Simulation summary

formula & symmetry & case & measured & theory & remark & result \\
\hline
CdZnNb2S7 & C2 & +1.5% biaxial strain in the (001) plane, other dimensions held & - & optB88-vdW & - & calculated E$_{g}$ 0.71 eV \\
BN (boron nitride) & #194 & biaxial ε$_{∥}$ = +2.4%, (0001) plane & - & rVV10 & - & ΔE vs. the undeformed cell 32.46 meV atom⁻¹; average of the two in-plane principal stresses (tension taken as positive) 22.30 GPa \\
Sn$_{4}$GeSe$_{10}$ & #164 & - & - & MACE-MPA-0+D3(BJ) (machine-learned potential) & - & G$_{H}$ 15.13 GPa; E$_{Hill}$ 38.23 GPa; elastic modulus C$_{11}$ 89.65 GPa; elastic modulus C$_{12}$ 30.28 GPa; elastic modulus C$_{13}$ 10.55 GPa; elastic modulus C$_{33}$ 22.40 GPa \\
HfPtS$_{4}$ & #10 & - & - & PBE+D3(BJ) & - & volume 19.7 A^3/atom \\
ZrTa5C6 & P-3m1 & - & - & revTPSS & - & calculated E$_{g}$ 0.00 eV \\
NiAg$_{2}$Hg & #12 & - & - & DFT (PBE) & - & volume 17.0 A^3/atom \\
As$_{2}$O$_{3}$ (arsenic trioxide) & #56 & - & As2O3 (phase not stated): band gap = 4.0 eV & B3LYP & - & calculated E$_{g}$ 4.49 eV \\
SnSi$_{3}$C$_{4}$ & #215 & -0.5% uniaxial strain parallel to [111] & - & DFT-LDA & - & volume 11.2 A^3/atom \\
GeSi2O6 & C2 & +2.4% biaxial strain in the (001) plane, other dimensions held & - & SevenNet-l3i5 (machine-learned potential) & - & ΔE vs. the undeformed cell 3.802 meV atom⁻¹; average of the two in-plane principal stresses (tension taken as positive) 1.786 GPa \\
CaFe2P2 & I4/mmm & on the lattice of BaFe2P2 & - & PW91 & - & calculated E$_{g}$ 0.00 eV \\
K$_{2}$AuAlI$_{6}$ & #123 & external pressure of 6 GPa & - & PBE+D3(BJ) & - & calculated E$_{g}$ 0.00 eV \\
face-centered cubic platinum & - & - & C44 = 76.5 GPa (single crystal, 300 K), Poisson's ratio = 0.39, longitudinal speed of sound = 3.96 km/s (298 K), transverse speed of sound = 1.79 km/s (ultrasonic), Debye temperature = 240 K (low-temperature value) & DFT-LDA & - & elastic modulus C$_{44}$ 85.29 GPa; Voigt-Reuss-Hill Poisson ratio ν$_{VRH}$ 0.392; aggregate compressional wave velocity V$_{P}$ 4.311 km/s; speed of sound (shear waves, polycrystal) 1.815 km/s; Debye temperature from elastic constants 249.4 K \\
NaV$_{3}$O$_{8}$ (sodium trivanadate) & #11 & - & - & PBE+U & - & calculated gap between occupied and unoccupied bands at the sampled k-points (may overestimate the band gap, reported as 0 below 0.1 eV) 1.87 eV \\
Ga5InAs6 & Pmm2 & - & - & DFT (PBEsol) & - & formation energy -0.29 eV/atom \\
Co2CdZnO4 & Cm & - & - & DFT (PBE) & not the ground state & volume 13.1 A^3/atom \\
Al$_{2}$PSb & #156 & - & - & DFT-LDA & without LO-TO splitting & maximum zone-center phonon frequency (no LO-TO splitting) 417 cm⁻¹ \\